First-principles data

Formula	Symmetry	Case	Theory	Remark	ω_max(Γ) [cm⁻¹]	experimental value
NiAu4Ag	P4/mmm, no. 123	-	GGA-PBEsol	without LO-TO splitting	220	-
RhAg4	I4/m	-1.2% uniaxial strain along [001]	GGA-PBEsol	without LO-TO splitting	181	-
MgAlGaSnAs4	I-4	at 2 GPa	N12	without LO-TO splitting	349	-
LaY2LuO6	P3m1, no. 156	-0.5% biaxial strain in the (0001) plane	GGA-PBEsol	without LO-TO splitting	545	-
Rb2Mg2AsSb	P4mm, no. 99	-	PET-MAD-S 1.6 (machine-learned potential)	without LO-TO splitting	271	-
LiBiSSe	R3m, no. 160	-	PET-OMAD-S (machine-learned potential)	without LO-TO splitting	252	-
Hf6CNO	P312	-4.5% uniaxial strain along [1-100], other dimensions held	r2SCAN meta-GGA	without LO-TO splitting	646	-
Ca3Sc2Os	P4/mmm, no. 123	-	SevenNet-0 (machine-learned potential)	without LO-TO splitting	230	-
AuAlSe2	I-42d	-	GGA-PBEsol	without LO-TO splitting	344	-
BaPt2As	I-42d, no. 122	-3% uniaxial strain along [110], other dimensions held	PET-OMat-S (machine-learned potential)	without LO-TO splitting	317	-
TiPd2	I4/mmm, no. 139	-2% uniaxial strain along [001]	SOGGA11	without LO-TO splitting	200	-
wurtzite beryllium selenide	P63mc, no. 186	+1.5% shear strain between [1-100] and [11-20]	GGA-PBEsol	without LO-TO splitting	564	BeSe (F-43m): highest zone-centre phonon 501 cm⁻¹ (film, Raman scattering)